Computed values

1. antifluorite Rb<sub>2</sub>S in Fm-3m: DFT-PBEsol density 2.979 g/cm³, mean distance to the nearest neighbour 3.325 Å, lattice constant a 7.678 Å, mean distance from the S site to its 8 nearest neighbours 3.325 Å [measured: density 2.91 g/cm³ (293 K), a = 7.65 Å]
2. Heusler ScPd2In in Fm-3m: DFT-PBEsol (remark: without LO-TO splitting) top optical phonon 214 cm⁻¹